Computed values

Formula; Space group; Case; Theory; Remark; Result; expt.
BaMn2P2; I4/mmm; Se substituting for P, 1 in 10; DFT (r2SCAN); -; "density of states within about 0.4 eV of the Fermi energy 0.556 states/eV per atom; spin polarisation of the electronic states near the Fermi level -20.86 %; total spin moment per cell 18.1 μB; maximum site-projected spin moment 1.874 μB"; -
cubic boron arsenide; F-43m; neutral As vacancy (V_{As}), 32-atom supercell, As-rich conditions; MACE-MPA-0 (machine-learned potential); -; ΔE_f 3.45 eV; -
YLuN2(110) slab; P4/mmm; 7.1 Å slab; hybrid DFT (HSE06); -; E_vac − E_VBM 3.73 eV; -
Li4Al3GaC4; P-43m; -; PET-OMAD-S (machine-learned potential); -; atomic volume 9.9 A^3/atom; -
HfSi3O8; C2; -; DFT (PBE); -; atomic volume 18.3 A^3/atom; -
Ta6C2N(11-20) slab; P312; 5.4 Å slab; PET-MAD-S 1.6 (machine-learned potential); -; E_surf 3.66 J/m2; -
Sn2GeSi; R3m; neutral Ge vacancy, 28-atom cell; DFT (PBE); -; density of states within about 0.4 eV of the Fermi energy 0.279 states/eV per atom; -
HSnPO3; Cc; free-standing 2D crystal, layer count 1; TPSS; -; theoretical lowest direct band-gap energy E_dir 4.337 eV; -
Ge2CO2; I-4m2; free-standing 2D crystal, 5 ML; SCAN; doubtful; hole conductivity effective mass (directional harmonic mean) 0.552 m_e; -
WMoN(110) slab; I41md; 7.5 Å slab; DFT (PBEsol); -; "avg. NN distance r_NN 2.012 Å; vertical distance between the film's topmost and bottommost nuclei 6.372 Å; separation of the closest pair of atoms 1.901 Å"; -
thortveitite (Sc2Si2O7); C2/m; -; DFT (PBE); -; "G_VRH 71.76 GPa; Hill Young's modulus E_H 187.0 GPa; Poisson's ratio ν_H in the Hill approximation 0.303; longitudinal wave velocity of the polycrystalline aggregate 8.763 km/s; polycrystalline shear wave velocity 4.659 km/s; Debye temperature (elastic) 681.1 K"; Young's modulus = 229 GPa (beta (type C), ceramic, 300 K, nanoindentation)
FeCu(110) slab; P4/mmm; 8.7 Å slab; RPBE; -; "density of states within about 0.2 eV of the Fermi energy 0.850 states/eV per atom; spin polarisation of the electronic states near the Fermi level -60.37 %; maximum site-projected spin moment 2.842 μB"; -
vanadium diselenide (VSe2); P-3m1; neutral Cu at an interstitial site (Cu_{i}), periodic cell with 24 atoms; PBE+D3(BJ); -; "density of states within about 0.4 eV of the Fermi energy 0.647 states/eV per atom; total spin moment per cell 0.003 μB; maximum site-projected spin moment 0.496 μB"; -
hcp cobalt; P63/mmc; -; DFT (PBEsol); -; "lattice constant a 2.454 Å; c 3.961 Å; ρ_calc 9.472 g/cm3; avg. NN distance r_NN 2.435 Å; separation of the closest pair of atoms 2.435 Å"; a = 2.5, c = 4.1 Å (hexagonal), density = 8.9 g/cm³ (α, hexagonal)
manganese selenide (MnSe); P63/mmc; (10-10) surface, 13.1 Å slab; DFT (LDA); not the ground state; "density of states within about 0.2 eV of the Fermi energy 0.917 states/eV per atom; spin polarisation of the electronic states near the Fermi level -13.39 %; maximum site-projected spin moment 3.587 μB"; -
InGaAlAs3(010) slab; Imm2; 10.3 Å slab; SCAN; -; theoretical bandgap energy 1.00 eV; -
Sc2Se2Te; R3m; free-standing 2D crystal, 2 ML; DFT (LDA); -; theoretical lowest direct band-gap energy E_dir 0.864 eV; -
Ge3Si6C; Cm; -; PET-OMat-S (machine-learned potential); -; ΔE_f 0.19 eV/atom; -
Ge3Si(10-10) slab; P63mc; H-terminated 13.7 Å slab; DFT (PBEsol); -; electron affinity χ 3.74 eV; -
Ge2SSe; -; free-standing 2D crystal; DFT (PBE); -; electron affinity χ 3.23 eV; -
HfSn2S4Se2; Cm; free-standing 2D crystal, 2 ML; GLLB-SC; -; theoretical lowest direct band-gap energy E_dir 1.790 eV; -
ZrSnS3Se; P3m1; neutral Se vacancy, 24-atom cell; PBE+D3(BJ); doubtful: the moment doesn't fit the electron count, so bands are partly filled on this k-mesh; "theoretical widest band gap in the vicinity of the Fermi level 0.541 eV; theoretical occupied-unoccupied gap 0.000 eV"; -
HCdOCl(11-20) slab; P63mc; 9.1 Å slab; HSE06@PBE; -; theoretical lowest direct band-gap energy E_dir 4.459 eV; -
B2 cobalt aluminide(110) slab; Pm-3m; 6.0 Å slab; DFT (PBE); -; "avg. NN distance r_NN 2.441 Å; vertical distance between the film's topmost and bottommost nuclei 4.181 Å; separation of the closest pair of atoms 2.409 Å"; -